Simulation summary

## SnGe3S4 (space group Pm)
SevenNet-0 (machine-learned potential) results
remark: doubtful: it includes the strain energy of another functional's geometry
enthalpy of formation: -0.31 eV/atom

## LiFeVF6 (space group P42nm)
r2SCAN results
calculated E_g sampled on the k-grid (possibly larger than the full-zone gap, set to 0 when less than 0.1 eV): 0.19 eV

## tetragonal MgAg2SiS4 (space group #82)
LDA results
hole effective mass (harmonic mean over directions): 1.070 m0

## tetragonal YSc2InN4 (space group #139), applied [110]–[001] shear of +2.25%
PBEsol results
remark: without LO-TO splitting
highest-frequency Γ mode without LO–TO splitting: 538 cm^-1

## cubic tantalum(IV) carbide
PBEsol results
bulk modulus K: 346 GPa
observed: bulk modulus = 330 GPa (298 K, isothermal)

## SnSSe, 2D sheet, in-plane ε_xx = ε_yy = +0.8%
PBEsol results
remark: without LO-TO splitting
highest-frequency Γ mode without LO–TO splitting: 321 cm^-1

## monoclinic TaTi3Si3Ge (space group #6)
LDA results
enthalpy of formation: -0.72 eV/atom

## tetragonal LiAgGa2S4 (space group #121), ε_biax = +2.4% in the (001) plane
HSE06@PBE results
calculated minimum direct energy gap: 2.400 eV

## orthorhombic TiMoSi2 (space group #26), ε_biax = +0.75% in the (100) plane
optB88-vdW results
V/N: 14.7 Å³/atom

## rhombohedral SrZrPt2Bi2 (space group #160), under biaxial strain of +2.25% in the (0001) plane, other dimensions fixed
PBE results
DOS near E_F (about ±0.2 eV): 0.177 states/eV per atom
E_strain: 14.39 meV per atom
half-trace of the in-plane stress tensor (compression negative): 3.650 GPa

## trigonal AuSb2GaTe5 (space group #164), applied [0001]–[1-100] shear of +4.5%
r2SCAN results
DOS near E_F (about ±0.4 eV): 0.435 states/eV per atom

## rhombohedral ordered YSc0.5Al0.5N2 (space group #166)
r2SCAN results
V/N: 12.2 Å³/atom

## dyscrasite (Ag3Sb) (space group #25)
PBEsol results
remark: without LO-TO splitting
highest-frequency Γ mode without LO–TO splitting: 155 cm^-1

## hexagonal ScNi5 (space group #191), -2.4% [0001] uniaxial strain
RPBE results
total magnetic moment per atom: 0.27 Bohr magnetons per atom

## tetragonal GdLaAg4Sn4 (space group #99), ε_biax = +1% in the (110) plane
PBEsol results
a: 4.465 Å
lattice constant c: 11.88 Å
ρ_calc: 8.431 g cm⁻³
mean nearest-neighbor separation: 2.829 Å
minimum distance from Ag to its nearest neighbors: 2.611 Å
longest center-to-vertex distance in the Ag coordination polyhedron: 2.818 Å

## trigonal Cd4Zn2SeS5 (space group #156)
MACE-MPA-0+D3(BJ) (machine-learned potential) results
enthalpy of formation: -0.69 eV/atom

## rutile (titanium(IV) oxide), ε_biax = -0.75% in the (100) plane
rigid-ion Morse (force field) results
E_strain: 1.545 meV per atom
half-trace of the in-plane stress tensor (compression negative): -3.175 GPa

## monoclinic InAlO3 (space group #12), +3% [001] uniaxial strain
PBEsol results
E_strain: 6.636 meV per atom
uniaxial stress σ (positive in tension): 6.211 GPa

## monoclinic ordered Ge1.5Si1.5N4 (space group #6)
WC results
V/N: 11.6 Å³/atom

## orthorhombic ordered BaZr0.5Ti0.5O3 (space group #25), lattice parameters set to Pb2ZrTiO6 values
HSE06 results
calculated minimum direct energy gap: 4.696 eV

## cubic MnN2O6 (space group #205)
PBEsol results
V/N: 12.4 Å³/atom
observed: volume = 11.85 Å³/atom (diffraction)

## rhombohedral Fe2IrNi2 (space group #166)
LDA results
remark: not the ground state
total magnetic moment per atom: 1.15 Bohr magnetons per atom

## NbWSSe3 (space group P3m1)
rev-vdW-DF2 results
DOS near E_F (about ±0.2 eV): 0.498 states/eV per atom

## trigonal ordered PtS0.75Se1.25 (space group #156), P3m1 ordered phase, 38% dissimilar pairs
SCAN results
DOS near E_F (about ±0.4 eV): 0.185 states/eV per atom